{"compound": "Ta4Pt", "space_group": "C2/m", "method": "r²SCAN", "formation enthalpy [eV atom⁻¹]": -0.22}
{"compound": "BaN6", "space_group": "Fddd", "method": "optPBE-vdW", "hole eff. mass (directional harmonic avg.) [m₀]": 5.417, "Voigt–Reuss–Hill shear modulus [GPa]": 11.31, "polycrystalline Young's modulus (Hill) [GPa]": 30.43, "polycrystalline Poisson's ratio ν (Hill average)": 0.346, "speed of sound (longitudinal, polycrystalline) [km s⁻¹]": 3.989}
{"compound": "SrAl2TiO6", "space_group": "R-3", "method": "GGA-PBEsol", "birefringence Δn (ne − no)": -0.212}
{"compound": "TiPt3", "space_group": "I4/mmm", "method": "r²SCAN", "ρλ perpendicular to the c-axis [10⁻¹⁶ Ω m²]": 16.73, "(ρλ)_c [10⁻¹⁶ Ω m²]": 11.83}
{"compound": "B3N2P", "space_group": "I-4m2", "system": "at p = 3 GPa", "method": "GFN1-xTB (tight binding)", "remark": "without LO-TO splitting", "highest phonon wavenumber at q = 0 (without LO–TO splitting) [1/cm]": 999}
{"compound": "ScZrN", "space_group": "P-6m2", "system": "(11-20) in-plane biaxial strain of +1.5%, no out-of-plane cell relaxation", "method": "HSE", "remark": "without LO-TO splitting", "highest phonon wavenumber at q = 0 (without LO–TO splitting) [1/cm]": 546}
{"compound": "BaCaOsO6", "space_group": "P3", "method": "optB86b-vdW", "mixing enthalpy with respect to P-3 Ca2OsO6 and P-3 Ba2OsO6 [meV atom⁻¹]": 39.81}
{"compound": "LaAgOSe", "space_group": "P4/nmm", "method": "HSE", "formation enthalpy [eV atom⁻¹]": -2.15}
{"compound": "Ag2CuAsO4", "space_group": "I-4", "method": "MACE-MPA-0 (machine-learned potential)", "lowest optical-branch frequency at the BZ center (negative for an imaginary mode) [1/cm]": -35.26}
{"compound": "ScAgS2", "space_group": "P-3m1", "method": "HSE", "calculated min. direct gap [eV]": 2.349, "hole eff. mass (directional harmonic avg.) [m₀]": 0.364}
{"compound": "Ti4N3", "space_group": "Cmmm", "system": "under uniaxial strain of -2.25% in the [010] direction", "method": "MACE-MPA-0 (machine-learned potential)", "remark": "without LO-TO splitting", "highest phonon wavenumber at q = 0 (without LO–TO splitting) [1/cm]": 608}
{"compound": "FrAlO2", "space_group": "Fd-3m", "method": "r²SCAN", "formation enthalpy [eV atom⁻¹]": -2.70}
{"compound": "Th3S3H3IBr2", "space_group": "Cm", "method": "rVV10", "remark": "doubtful", "hole eff. mass (directional harmonic avg.) [m₀]": 1.056}
{"compound": "CsRbPb2Br6", "space_group": "Pmn21", "method": "optB86b-vdW", "remark": "doubtful: it includes the strain energy of another functional's geometry", "formation enthalpy [eV atom⁻¹]": -1.57}
{"compound": "Cd3HgS2Te2", "space_group": "P3m1", "system": "under uniaxial strain of +2% in the [0001] direction, other dimensions fixed", "method": "MACE-MPA-0 (machine-learned potential)", "lowest optical-branch frequency at the BZ center (negative for an imaginary mode) [1/cm]": 23.79}
{"compound": "Mg2NbPd3", "space_group": "P4/mmm", "system": "(100) in-plane biaxial strain of +2%, no out-of-plane cell relaxation", "method": "GGA-PBEsol", "D(E) averaged from about 0.2 eV below to about 0.2 eV above EF [states/eV per atom]": 0.450, "half-trace of the in-plane stress tensor (compression negative) [GPa]": 5.451}
{"compound": "Mg7S2Se3Te2", "space_group": "R3m", "system": "biaxially strained by -1% in the (0001) plane", "method": "r²SCAN", "strain energy Es [meV atom⁻¹]": 1.514, "half-trace of the in-plane stress tensor (compression negative) [GPa]": -0.902}
{"compound": "In3AsS2", "space_group": "Immm", "method": "GGA-PBEsol", "remark": "without LO-TO splitting", "highest phonon wavenumber at q = 0 (without LO–TO splitting) [1/cm]": 212}
{"compound": "ZrPd2Ag", "space_group": "I4/mmm", "method": "GGA-PBEsol", "mean ρ0 × λ over crystal directions [10⁻¹⁶ Ω m²]": 14.66, "ρλ perpendicular to the c-axis [10⁻¹⁶ Ω m²]": 14.39, "(ρλ)_c [10⁻¹⁶ Ω m²]": 15.24, "polycrystalline Poisson's ratio ν (Hill average)": 0.322, "speed of sound (longitudinal, polycrystalline) [km s⁻¹]": 5.023, "aggregate shear-wave velocity VS [km s⁻¹]": 2.571}
{"compound": "brownmillerite Sr2In2O5", "space_group": "Ima2", "system": "under uniaxial strain of +2% in the [001] direction", "method": "HSE", "calculated VBM–CBM gap [eV]": 2.35}
{"compound": "Co3Si", "space_group": "Pm-3m", "method": "AM05", "volume [Å3/atom]": 10.1}
{"compound": "GeSiC2", "space_group": "P-6m2", "system": "at 1.5 GPa", "method": "r2SCAN+rVV10", "volume [Å3/atom]": 14.3}
{"compound": "FeNiSb", "space_group": "P-62m", "method": "SevenNet-0 (machine-learned potential)", "remark": "not the ground state", "maximum phonon frequency at Γ (simulation cell) [1/cm]": 272.8}
{"compound": "Hf5Cr", "space_group": "Cmmm", "system": "constrained to the Ti5Cr lattice", "method": "r²SCAN", "average distance from each atom to its closest neighbor [Å]": 2.630, "average first-shell bond length around the Hf site [Å]": 2.923}
{"compound": "CaPdZn6", "space_group": "P4/mmm", "method": "LDA", "formation enthalpy [eV atom⁻¹]": -0.21}
{"compound": "Al", "space_group": "Pm-3n", "experiment": "Al (Fm-3m): volume 16.60 Å³/atom (diffraction)", "method": "PBEsol+D3(BJ)", "volume [Å3/atom]": 16.0}
{"compound": "NbAs", "space_group": "I41md", "system": "+2% biaxial strain in the (110) plane", "experiment": "unstrained NbAs (non-centrosymmetric body-centred tetragonal (NbAs type), I41md): highest zone-centre phonon 268.2 cm⁻¹ (single crystal, 300 K, polarized micro-Raman)", "method": "r²SCAN", "remark": "without LO-TO splitting", "highest phonon wavenumber at q = 0 (without LO–TO splitting) [1/cm]": 260}
{"compound": "BaCu3O4", "space_group": "Cmmm", "system": "under uniaxial strain of +4.5% in the [001] direction", "method": "BEEF-vdW", "D(E) averaged from about 0.2 eV below to about 0.2 eV above EF [states/eV per atom]": 0.283, "DOS spin polarization near EF [%]": 9.50, "largest atomic spin magnetic moment [μB]": 0.313, "strain energy Es [meV atom⁻¹]": 5.011, "longitudinal stress in uniaxial tension (+) or compression (−) [GPa]": 2.433}
{"compound": "Sc2HfIr2", "space_group": "P-3m1", "system": "under uniaxial strain of +2.25% in the [11-20] direction", "method": "HSE", "D(E) averaged from about 0.2 eV below to about 0.2 eV above EF [states/eV per atom]": 0.511, "strain energy Es [meV atom⁻¹]": 4.123, "longitudinal stress in uniaxial tension (+) or compression (−) [GPa]": 2.969}
{"compound": "L12 CrPt3", "space_group": "Pm-3m", "system": "-1.5% biaxial strain in the (001) plane", "method": "r²SCAN", "lowest optical-branch frequency at the BZ center (negative for an imaginary mode) [1/cm]": 116.4}
{"compound": "AuGaSe2", "space_group": "P42/m", "method": "HSE", "calculated VBM–CBM gap [eV]": 3.13}
{"compound": "CsRbSnBrCl3I2", "space_group": "C2", "method": "vdW-DF-C09", "hole eff. mass (directional harmonic avg.) [m₀]": 1.032}